Crystal; Symmetry; Case; expt.; Theory; Remark; Result
ordered CoNiGe0.5Si1.5; Pm; -; -; DFT-PBEsol; -; density of states within about 0.2 eV of the Fermi level 0.344 states/eV per atom
PdAs2; I4/mmm; -1.2% biaxial strain in the (001) plane; -; LDA (VWN); -; "density of states within about 0.2 eV of the Fermi level 0.416 states/eV per atom; mean Fermi velocity 7.748 10⁵ m/s"
BiPdDy; F-43m; -; -; DFT-PBE; not the ground state; "density of states within about 0.2 eV of the Fermi level 2.670 states/eV per atom; mean Fermi velocity 0.581 10⁵ m/s; spin polarisation near the Fermi level -91.16 %; largest spin moment on one atom 4.636 μB"
ordered HgTe0.5S0.5; P4/mmm; lattice parameters set to In2TeS values; -; LDA+SOC; doubtful; "density of states within about 0.2 eV of the Fermi level 0.841 states/eV per atom; mean Fermi velocity 3.715 10⁵ m/s"
bcc Ta; -; -; -; DFT (LDA); -; "density of states within about 0.2 eV of the Fermi level 1.324 states/eV per atom; mean Fermi velocity 6.114 10⁵ m/s"
alpha-Sn; Fd-3m; -; -; DFT-PBEsol; doubtful; density of states within about 0.2 eV of the Fermi level 0.064 states/eV per atom
ordered Ge0.125Sn0.875; P-43m; -; -; WC; -; density of states within about 0.2 eV of the Fermi level 0.089 states/eV per atom
MoSiC2; P-4m2; -; -; AM05; -; "density of states within about 0.2 eV of the Fermi level 0.668 states/eV per atom; mean Fermi velocity 3.940 10⁵ m/s"
WNbO5; Amm2; -; -; DFT-PBEsol; -; density of states within about 0.2 eV of the Fermi level 0.438 states/eV per atom
SnSi3CGe3; Amm2; -; -; DFT-PBEsol; -; density of states within about 0.2 eV of the Fermi level 0.243 states/eV per atom
L21 SnMnRh2; -; -; -; DFT-PBEsol; -; "density of states within about 0.2 eV of the Fermi level 0.494 states/eV per atom; mean Fermi velocity 4.147 10⁵ m/s; spin polarisation near the Fermi level 8.17 %; largest spin moment on one atom 3.743 μB"
Ni2LuB2C; I4/mmm; +0.75% uniaxial strain parallel to [110]; -; rev-vdW-DF2; -; density of states within about 0.2 eV of the Fermi level 0.491 states/eV per atom
Ca3SiGe5; R3; -2.4% biaxial strain in the (0001) plane, other dimensions held; -; DFT-PBE; -; "density of states within about 0.2 eV of the Fermi level 0.109 states/eV per atom; energy relative to the unstrained cell 13.33 meV/atom; mean in-plane stress, positive in tension -3.932 GPa"
RhLi; P-6m2; -; -; PBEsol+SOC; -; "density of states within about 0.2 eV of the Fermi level 0.777 states/eV per atom; mean Fermi velocity 4.078 10⁵ m/s"
rock-salt ZrN; Fm-3m; -; -; DFT (LDA); -; "density of states within about 0.2 eV of the Fermi level 0.320 states/eV per atom; mean Fermi velocity 10.56 10⁵ m/s"
BiGaCu6; P-6m2; ε_biax = -0.5% in the (0001) plane; -; RPBE; -; density of states within about 0.2 eV of the Fermi level 0.309 states/eV per atom
Mn3Ge; Pm-3m; lattice parameters set to Ni3Ge values; unstrained Mn3Ge (hexagonal, breathing kagome, P63/mmc): ordered moment 2.2 μB (for Mn, 10 K, polarized neutron diffraction); revPBE; -; "density of states within about 0.2 eV of the Fermi level 1.032 states/eV per atom; mean Fermi velocity 2.031 10⁵ m/s; spin polarisation near the Fermi level 54.96 %; largest spin moment on one atom 1.727 μB"
ordered Sb2S1.5Te1.5; Immm; at p = 8 GPa; -; DFT (LDA); -; density of states within about 0.2 eV of the Fermi level 0.504 states/eV per atom
GaCuS2; P3m1; ε_biax = -4.5% in the (0001) plane; -; SCAN; doubtful; density of states within about 0.2 eV of the Fermi level 0.054 states/eV per atom
1T-TiSe2; P-3m1; ε_biax = -3.6% in the (0001) plane; -; LDA+SOC; -; "density of states within about 0.2 eV of the Fermi level 0.358 states/eV per atom; mean Fermi velocity 4.856 10⁵ m/s"
Sn2Al; I4/mmm; -; -; r²SCAN+rVV10; -; density of states within about 0.2 eV of the Fermi level 0.534 states/eV per atom
ZnPdMn2; P4/mmm; biaxially strained by +2.4% in the (001) plane, cell otherwise fixed; -; DFT-PBE; not the ground state; "density of states within about 0.2 eV of the Fermi level 0.600 states/eV per atom; mean Fermi velocity 4.849 10⁵ m/s; spin polarisation near the Fermi level -37.69 %; largest spin moment on one atom 3.759 μB; energy relative to the unstrained cell 10.40 meV/atom; mean in-plane stress, positive in tension 4.622 GPa"
MoReS4; -; sheet, -1.5% biaxial strain in its plane; -; DFT-PBE; -; "density of states within about 0.2 eV of the Fermi level 0.505 states/eV per atom; energy relative to the unstrained cell 4.512 meV/atom; mean in-plane stress, positive in tension -1.699 N/m"
rock-salt HgTe; -; initial space group R-3m; -; rSCAN; -; "density of states within about 0.2 eV of the Fermi level 0.529 states/eV per atom; mean Fermi velocity 8.051 10⁵ m/s"